Computed values

With HSE06, we obtain for Cu1 Hg1 In1 Te3 (space group C222₁) a magnetization M of 0.00 μB per atom. Calculations on WS2 (space group P-62c) with HSE06+D3 yield an E_f of -0.89 eV/atom. As measured, WS2 (P63/mmc) has a formation enthalpy of -62 kcal/mol (298 K). With r2SCAN+rVV10, we obtain for Nb3 O10 Pa1 (space group P6mm) a shear modulus of 74 GPa and a Young's modulus of elasticity of 193 GPa. With HSE06, we obtain for Cr3 O12 Y2 (space group C222) a calculated band gap Eg of 3.58 eV. With r2SCAN+rVV10, we obtain for C1 Ta1 (space group P6₃/mmc) a shear modulus of 226 GPa and a Young's modulus of elasticity of 555 GPa. In experiments on C1 Ta1 (Fm-3m), the shear modulus is 221 GPa and the Young's modulus is 560 GPa. With r2SCAN+rVV10, we obtain for Pd1 S2 (space group C2/c) a cell volume per atom of 17.9 Å^3/atom. When Pd1 S2 (Pbca) is measured, the volume is 18.99 Å³/atom (diffraction). With r2SCAN, we obtain for the (114) surface of Ba4SrO4 (space group I4mm) a surface formation energy of 0.30 J/m². With r2SCAN, we obtain for C2 Co1 Tb1 (space group Amm2) (remark: 4f moments left out) a magnetization M of 0.00 μB per atom. Calculations on GaVO4 (space group Cmcm) with r2SCAN+U yield a calculated band gap Eg of 3.59 eV. Calculations on B2 Be2 F4 H3 N3 (space group P3) with TASK yield a TASK-calculated energy separation between the lowest direct gap and the fundamental gap of 0.88 eV. Calculations on Pt3 S2 Se1 (space group C2/c) with r2SCAN yield a shear modulus of 31 GPa and a Young's modulus of elasticity of 87 GPa. Calculations on Li2 Mg1 S2 Se2 Si4 (space group P3̄m1) with r2SCAN+rVV10 with independent particles and HSE06's gap yield a polarization anisotropy of the absorption onset of 1.34 eV, an electronic contribution to the relative permittivity at the independent-particle level of 6.93, a maximum theoretical power conversion efficiency (PCE) of a solar absorber layer 500 nm thick of 23.5 % and an α(589 nm) of 2.44 per μm.